DFT results

1. Cu2GaAlSe4 (space group I-4), temperature: 300: Boltzmann equation in r²SCAN average lattice thermal conductivity at 300 K (r2SCAN) 7 W/(m·K), smallest eigenvalue of the κL tensor at 300 K (r2SCAN-BTE) 6.94 W/(m·K), r2SCAN Boltzmann-transport lattice thermal conductivity anisotropy (highest/lowest direction) at 300 K 1.02, average frequency-normalised phonon linewidth at 300 K (Boltzmann transport, r2SCAN) 1.70 %, coherence fraction κC/(κP + κC) at 300 K from r2SCAN BTE calculations 1.45 %
2. tetragonal yttrium orthophosphate, temperature: 300: Boltzmann equation in r²SCAN average lattice thermal conductivity at 300 K (r2SCAN) 17.2 W/(m·K), smallest eigenvalue of the κL tensor at 300 K (r2SCAN-BTE) 14.57 W/(m·K), r2SCAN Boltzmann-transport lattice thermal conductivity anisotropy (highest/lowest direction) at 300 K 1.54, average frequency-normalised phonon linewidth at 300 K (Boltzmann transport, r2SCAN) 0.91 %, coherence fraction κC/(κP + κC) at 300 K from r2SCAN BTE calculations 2.07 % [experiment: thermal conductivity 12.02 W/(m K) (polycrystal, 98% dense, 293 K, from thermal diffusivity and specific heat)]
3. Sm₃IrO₇ (samarium iridium oxide) (space group P2₁2₁2₁), temperature: 300: Boltzmann equation in r²SCAN (remark: without scattering by spins) average lattice thermal conductivity at 300 K (r2SCAN) 2.41 W/(m·K), smallest eigenvalue of the κL tensor at 300 K (r2SCAN-BTE) 1.73 W/(m·K), r2SCAN Boltzmann-transport lattice thermal conductivity anisotropy (highest/lowest direction) at 300 K 1.67
4. Y2O2Te (space group P-3m1), temperature: 300: Boltzmann equation in r²SCAN average lattice thermal conductivity at 300 K (r2SCAN) 10.6 W/(m·K), smallest eigenvalue of the κL tensor at 300 K (r2SCAN-BTE) 9.90 W/(m·K), r2SCAN Boltzmann-transport lattice thermal conductivity anisotropy (highest/lowest direction) at 300 K 1.10, average frequency-normalised phonon linewidth at 300 K (Boltzmann transport, r2SCAN) 1.70 %, coherence fraction κC/(κP + κC) at 300 K from r2SCAN BTE calculations 1.00 %
5. LuBeAsTe (space group P3m1), temperature: 300: Boltzmann equation in r²SCAN average lattice thermal conductivity at 300 K (r2SCAN) 8.76 W/(m·K), smallest eigenvalue of the κL tensor at 300 K (r2SCAN-BTE) 8.21 W/(m·K), r2SCAN Boltzmann-transport lattice thermal conductivity anisotropy (highest/lowest direction) at 300 K 1.10, mean fractional phonon linewidth ⟨Γ/ω⟩ at T = 300 K from r²SCAN 0.9 %, coherence fraction κC/(κP + κC) at 300 K from r2SCAN BTE calculations 0.54 %
6. MgAl2SiAs4 (space group I-42m), temperature: 300: Boltzmann equation in r²SCAN average lattice thermal conductivity at 300 K (r2SCAN) 36.8 W/(m·K), smallest eigenvalue of the κL tensor at 300 K (r2SCAN-BTE) 36.58 W/(m·K), r2SCAN Boltzmann-transport lattice thermal conductivity anisotropy (highest/lowest direction) at 300 K 1.02, average frequency-normalised phonon linewidth at 300 K (Boltzmann transport, r2SCAN) 0.42 %, coherence fraction κC/(κP + κC) at 300 K from r2SCAN BTE calculations 0.21 %
7. Cs28HgZn7P14 (space group R-3), temperature: 300: Boltzmann equation in r²SCAN average lattice thermal conductivity at 300 K (r2SCAN) 0.30 W/(m·K), smallest eigenvalue of the κL tensor at 300 K (r2SCAN-BTE) 0.30 W/(m·K), r2SCAN Boltzmann-transport lattice thermal conductivity anisotropy (highest/lowest direction) at 300 K 1.02, average frequency-normalised phonon linewidth at 300 K (Boltzmann transport, r2SCAN) 7.08 %
8. MgSb2O6 (space group P42/mnm), temperature: 300: Boltzmann equation in r²SCAN average lattice thermal conductivity at 300 K (r2SCAN) 29.4 W/(m·K), smallest eigenvalue of the κL tensor at 300 K (r2SCAN-BTE) 27.56 W/(m·K), r2SCAN Boltzmann-transport lattice thermal conductivity anisotropy (highest/lowest direction) at 300 K 1.19, average frequency-normalised phonon linewidth at 300 K (Boltzmann transport, r2SCAN) 0.71 %, coherence fraction κC/(κP + κC) at 300 K from r2SCAN BTE calculations 1.03 %
9. 3C-silicon carbide (space group F4̄3m), temperature: 300: Boltzmann equation in r²SCAN average lattice thermal conductivity at 300 K (r2SCAN) 491.8 W/(m·K), smallest eigenvalue of the κL tensor at 300 K (r2SCAN-BTE) 491.76 W/(m·K), r2SCAN Boltzmann-transport lattice thermal conductivity anisotropy (highest/lowest direction) at 300 K 1.00, average frequency-normalised phonon linewidth at 300 K (Boltzmann transport, r2SCAN) 0.13 %, coherence fraction κC/(κP + κC) at 300 K from r2SCAN BTE calculations 0.66 % [experiment: thermal conductivity 4.9 W/(cm K) (β)]
10. LaSmCu2O4 (space group R-3m), temperature: 300: Boltzmann equation in r²SCAN average lattice thermal conductivity at 300 K (r2SCAN) 8.5 W/(m·K), smallest eigenvalue of the κL tensor at 300 K (r2SCAN-BTE) 7.31 W/(m·K), r2SCAN Boltzmann-transport lattice thermal conductivity anisotropy (highest/lowest direction) at 300 K 1.50, average frequency-normalised phonon linewidth at 300 K (Boltzmann transport, r2SCAN) 3.38 %, coherence fraction κC/(κP + κC) at 300 K from r2SCAN BTE calculations 2.41 %
11. Al₂CTe (space group I4̄2d), temperature: 300: Boltzmann equation in r²SCAN average lattice thermal conductivity at 300 K (r2SCAN) 20.6 W/(m·K), smallest eigenvalue of the κL tensor at 300 K (r2SCAN-BTE) 19.52 W/(m·K), r2SCAN Boltzmann-transport lattice thermal conductivity anisotropy (highest/lowest direction) at 300 K 1.16, average frequency-normalised phonon linewidth at 300 K (Boltzmann transport, r2SCAN) 0.49 %, coherence fraction κC/(κP + κC) at 300 K from r2SCAN BTE calculations 0.82 %
12. ThRu₂P₂ (thorium ruthenium phosphide) (space group Pnma), temperature: 300: Boltzmann equation in r²SCAN average lattice thermal conductivity at 300 K (r2SCAN) 8.8 W/(m·K), smallest eigenvalue of the κL tensor at 300 K (r2SCAN-BTE) 7.29 W/(m·K), r2SCAN Boltzmann-transport lattice thermal conductivity anisotropy (highest/lowest direction) at 300 K 1.50, average frequency-normalised phonon linewidth at 300 K (Boltzmann transport, r2SCAN) 0.86 %, coherence fraction κC/(κP + κC) at 300 K from r2SCAN BTE calculations 1.73 %
13. CuAl₃As₂Te₂ (space group P4̄m2), temperature: 300: Boltzmann equation in r²SCAN average lattice thermal conductivity at 300 K (r2SCAN) 14.3 W/(m·K), smallest eigenvalue of the κL tensor at 300 K (r2SCAN-BTE) 8.24 W/(m·K), r2SCAN Boltzmann-transport lattice thermal conductivity anisotropy (highest/lowest direction) at 300 K 2.09, average frequency-normalised phonon linewidth at 300 K (Boltzmann transport, r2SCAN) 0.59 %, coherence fraction κC/(κP + κC) at 300 K from r2SCAN BTE calculations 0.39 %
14. TiNiSi (space group F-43m), temperature: 300: Boltzmann equation in r²SCAN average lattice thermal conductivity at 300 K (r2SCAN) 38.0 W/(m·K), smallest eigenvalue of the κL tensor at 300 K (r2SCAN-BTE) 38.04 W/(m·K), r2SCAN Boltzmann-transport lattice thermal conductivity anisotropy (highest/lowest direction) at 300 K 1.00, average frequency-normalised phonon linewidth at 300 K (Boltzmann transport, r2SCAN) 0.33 %, coherence fraction κC/(κP + κC) at 300 K from r2SCAN BTE calculations 0.31 %
15. PdPt₂S₃ (palladium platinum sulfide) (space group Pmmm), temperature: 300: Boltzmann equation in r²SCAN average lattice thermal conductivity at 300 K (r2SCAN) 44.8 W/(m·K), smallest eigenvalue of the κL tensor at 300 K (r2SCAN-BTE) 29.48 W/(m·K), r2SCAN Boltzmann-transport lattice thermal conductivity anisotropy (highest/lowest direction) at 300 K 2.03, average frequency-normalised phonon linewidth at 300 K (Boltzmann transport, r2SCAN) 0.30 %, coherence fraction κC/(κP + κC) at 300 K from r2SCAN BTE calculations 1.00 %
16. rock salt magnesium selenide, temperature: 300: Boltzmann equation in r²SCAN average lattice thermal conductivity at 300 K (r2SCAN) 10.8 W/(m·K), smallest eigenvalue of the κL tensor at 300 K (r2SCAN-BTE) 10.78 W/(m·K), r2SCAN Boltzmann-transport lattice thermal conductivity anisotropy (highest/lowest direction) at 300 K 1.00, average frequency-normalised phonon linewidth at 300 K (Boltzmann transport, r2SCAN) 3.21 %, coherence fraction κC/(κP + κC) at 300 K from r2SCAN BTE calculations 1.01 %